{"formula": "Fe3Co", "sg": "P4/mmm, no. 123", "case": "(001) biaxial strain, ε = -1.5%", "xc": "PBEsol", "net moment [μB/atom]": 2.26, "measured": "unstrained Fe0.75Co0.25 (alloy, Im-3m): saturation moment per atom = 2.45 μB (magnetization)"}
{"formula": "GaAl4P4As", "sg": "R3m", "case": "at 2 GPa", "xc": "r2SCAN", "mean electron mass [m_e]": 0.33}
{"formula": "PtTiS2Se2", "sg": "P2/m, no. 10", "xc": "rVV10", "volume [Å³/atom]": 21.4}
{"formula": "alpha-LiFeO2-type InLiO2", "case": "uniaxial [001] strain of +2%, laterally clamped", "xc": "PBEsol", "remark": "without LO-TO splitting", "top optical phonon [cm-1]": 539}
{"formula": "Zr6Ba2BCl17", "sg": "I4/m, no. 87", "case": "(110) biaxial strain, ε = -1.2%", "xc": "PBEsol", "energy relative to the unstrained cell [meV/atom]": 1.921, "mean in-plane stress, positive in tension [GPa]": -0.729}
{"formula": "stannite-type CoCu2SiS4", "case": "(001) biaxial strain, ε = -0.8%", "xc": "PBEsol", "net moment [μB/atom]": 0.00}
{"formula": "GeSiAs2O", "sg": "Cc, no. 9", "xc": "HSE06@PBE", "remark": "doubtful: the step to a band edge, which was taken from another method's bands, may not hold here", "calculated smallest direct gap [eV]": 1.579}
{"formula": "Zr2CaBaO6", "sg": "P4/mmm, no. 123", "xc": "rigid-ion Morse (force field)", "volume [Å³/atom]": 14.4}
{"formula": "NaLiTaNbO6", "sg": "R3", "xc": "PBE", "lattice constant a [Å]": 5.324, "lattice constant c [Å]": 15.29, "density [g/cm³]": 5.307, "mean distance to the nearest neighbour [Å]": 1.976, "shortest distance from O to its first shell of neighbours [Å]": 1.894, "longest distance from O to its first shell of neighbours [Å]": 2.159}
{"formula": "PbSiGe2", "sg": "P-4m2, no. 115", "xc": "PBE", "shear modulus (Hill average) [GPa]": 29.72, "Young's modulus (Hill average) [GPa]": 74.27, "elastic constant C11 [GPa]": 92.10, "elastic constant C12 [GPa]": 24.24, "elastic constant C13 [GPa]": 33.58, "elastic constant C33 [GPa]": 78.21}
{"formula": "AlSb", "sg": "F-43m, no. 216", "case": "(111) biaxial strain, ε = +1.2%", "xc": "PBE", "calculated smallest direct gap [eV]": 1.053, "measured": "unstrained AlSb (F-43m): smallest direct gap = 2.3 eV (300 K)"}
{"formula": "Ni3Cu3Sn2", "sg": "R-3m", "xc": "SevenNet-l3i5 (machine-learned potential)", "volume [Å³/atom]": 13.7}